CoNiTi2O6 (space group R3), +3.6% uniaxial strain along [0001], other dimensions held | DFT (r2SCAN) (remark: not the ground state) | avg. NN distance rNN: 1.911 Å | shortest bond length from O to its first coordination sphere: 1.869 Å | longest center-to-vertex distance in the O coordination polyhedron: 2.193 Å
ordered GeSe₀.₇₅Te₀.₂₅ (space group Pm, No. 6) | vdW-DF-cx | CBM effective mass: 0.22 m_0
Ca1 Hf1 Ir1 O6 Sr1 (space group I-4, No. 82) | DFT-PBEsol | average volume per atom: 12.4 A^3/atom
Ag2 Bi1 Hg1 (space group F-43m, No. 216) | DFT-PBEsol | ΔEf: 0.21 eV/atom
Pt1 S2 (space group P-3m1, No. 164), +2% biaxial strain in the (0001) plane | PET-MAD-S 1.6+D3(BJ) (machine-learned potential) (remark: doubtful: it relaxed to a cell whose proportions differ from the given one's by over 8%) | lowest q = 0 optical phonon frequency ν_opt (minus sign if imaginary): 300.1 cm-1
Al1 Ta1 (space group R-3m, No. 166) | EAM (force field) (remark: doubtful: it relaxed to a cell whose proportions differ from the given one's by over 8%) | average volume per atom: 17.6 A^3/atom
Hf1 Ru4 Si4 Sr1 (space group C2/m, No. 12) | DFT (r2SCAN) | DOS within ~0.2 eV of EF: 0.444 states/eV per atom
C2 Si1 W1 (space group P3m1, No. 156), +1.5% biaxial strain in the (0001) plane | DFT-PBEsol | lattice parameter along the a axis: 3.136 Å | unit cell dimension c: 5.545 Å | density ρ: 8.296 g/cm3 | avg. NN distance rNN: 1.944 Å | shortest bond length from C to its first coordination sphere: 1.899 Å | longest center-to-vertex distance in the C coordination polyhedron: 2.096 Å
Ni1 Si2 (space group Fm-3m, No. 225) | DFT-PBE | average volume per atom: 13.5 A^3/atom; vs lab value: volume = 13.17 Å³/atom (diffraction)
cubic CsGeI3 (space group Pm-3m) | GW (G0W0 from PBE) | calculated Eg: 0.96 eV; vs lab value: CsGeI3 (R3m): band gap = 1.6 eV
F1 Ga1 H1 (space group F-43m, No. 216), at 12 GPa | DFT-PBE | DOS within ~0.2 eV of EF: 0.549 states/eV per atom | average vF: 3.048 10⁵ m/s
Ba2 O6 Ti1 Zr1 (space group Pmm2, No. 25), at 9 GPa | DFT-PBE | longest center-to-vertex distance in the O coordination polyhedron: 2.104 Å | dilatation ΔV/V: -5.706 %
Heusler Ni₂ZnGe, at 3 GPa | PET-OMat-S (machine-learned potential) (remark: without LO-TO splitting) | top zone-centre optical mode: 218 cm-1
Cd3 Mg2 O8 Zn3 (space group P3m1, No. 156), +2.4% uniaxial strain along [0001] | DFT-PBEsol | lattice parameter along the a axis: 3.324 Å | unit cell dimension c: 22.57 Å | density ρ: 5.459 g/cm3 | avg. NN distance rNN: 2.011 Å | shortest bond length from Zn to its first coordination sphere: 1.953 Å | longest center-to-vertex distance in the Zn coordination polyhedron: 2.022 Å
ordered In₀.₅Al₁.₅O₃ (space group R3, No. 146) | DFT-PBE | ΔEf: -2.56 eV/atom
ordered GaSe₀.₅S₀.₅, isolated sheet | DFT-PBE (remark: doubtful) | electron affinity χ: 3.89 eV